Q: What does r2SCAN give for HfW3N6 (space group P63/mcm, No. 193)?
A: The average volume per atom is 11.8 A^3/atom.

Task: estimate the PBEsol result for Sr8Cu4(NO4)(AsO4)7 (space group Pm).
Answer: average volume per atom 14.9 A^3/atom

Q: What does r2SCAN+rVV10 give for Ba3Ag4Bi4 (space group Immm, No. 71)?
A: The average volume per atom is 29.7 A^3/atom.

Q: What does r2SCAN give for Sc3Zn3N (space group Fd-3m, No. 227)?
A: The average volume per atom is 15.4 A^3/atom.

Q: What does r2SCAN give for MnGeO4 (space group Cmmm, No. 65)?
A: The average volume per atom is 9.3 A^3/atom.

Q: What does r2SCAN+U give for WO3 (space group P212121, No. 19)?
A: The average volume per atom is 16.9 A^3/atom.
When WO3 (P21/c) is measured, the volume is 13.22 Å³/atom (diffraction).

Task: estimate the HSEsol result for LiMg26Se26I (space group F-43m, No. 216).
Answer: average volume per atom 26.1 A^3/atom

Q: What does r2SCAN give for YNi4Ge (space group Cmmm, No. 65)?
A: The average volume per atom is 13.7 A^3/atom.

Q: What does r2SCAN give for Yb3AsN (space group Pnma)?
A: The average volume per atom is 20.5 A^3/atom.

Q: What does r2SCAN give for CaNi8Al10 (space group P4/mmm) (no spin)?
A: The average volume per atom is 14.2 A^3/atom.

Task: estimate the r2SCANh result for Ba3GeO (space group Pnma, No. 62).
Answer: average volume per atom 31.1 A^3/atom

Task: estimate the r2SCAN+U result for NiVO4 (space group P-1).
Answer: average volume per atom 9.6 A^3/atom